Computed values

Q: What does optB88-vdW+U give for C14H24CoN2O15As4 [#15] (lattice parameters set to C14H24CoN2O15P4 values)?
A: The theoretical band gap is 2.84 eV.

Q: What does SevenNet-l3i5 (machine-learned potential) give for VAu3S3Te [#160] (remark: without LO-TO splitting)?
A: The top zone-centre optical mode is 389 cm-1.

Task: estimate the GLLB-SC result for Zn3PbSSe3 [#25] (+1.5% [010] uniaxial strain) (remark: doubtful).
Answer: m_h* (harmonic average over directions) 0.778 m_0

Q: What does PBEsol+SOC give for U2Co2Ga [P4/mbm]?
A: The theoretical band gap is 0.00 eV.

Task: estimate the r²SCAN+rVV10 result for Ge2Se3 [#62] (lattice parameters set to Ge2S3 values).
Answer: average DOS within approximately ±0.4 eV of the Fermi level 0.158 states/eV per atom

Q: What does r²SCAN+D3(BJ) give for C5N4 [R3c]?
A: The median optical transition energy E_med is 8.574 eV.

Task: estimate the DFT-PBEsol result for Rh2ZnPdBi8 [I4/mmm].
Answer: average DOS within approximately ±0.4 eV of the Fermi level 0.365 states/eV per atom

Task: estimate the BLYP result for B20 cobalt monogermanide (remark: doubtful: it includes the strain energy of another functional's geometry).
Answer: formation enthalpy 0.09 eV atom⁻¹

Task: estimate the DFT-PBEsol result for Al4Cu4Pd4Ti2ZrHf [#121].
Answer: average DOS within approximately ±0.4 eV of the Fermi level 0.449 states/eV per atom

Task: estimate the DFT-r2SCAN result for SnGe3 [#160].
Answer: average DOS within approximately ±0.2 eV of the Fermi level 0.035 states/eV per atom

Task: estimate the DFT-r2SCAN result for VSn3Se8 [P-3m1] (remark: doubtful: it includes the strain energy of another functional's geometry).
Answer: formation enthalpy -0.47 eV atom⁻¹

Q: What does PET-OMAD-S+D3(BJ) (machine-learned potential) give for C10H10F6IN2P [#12]?
A: The average volume per atom is 11.5 A^3/atom.
Experiment gives C10H10F6IN2P (C2/m) a volume of 12.43 Å³/atom (170 K, diffraction).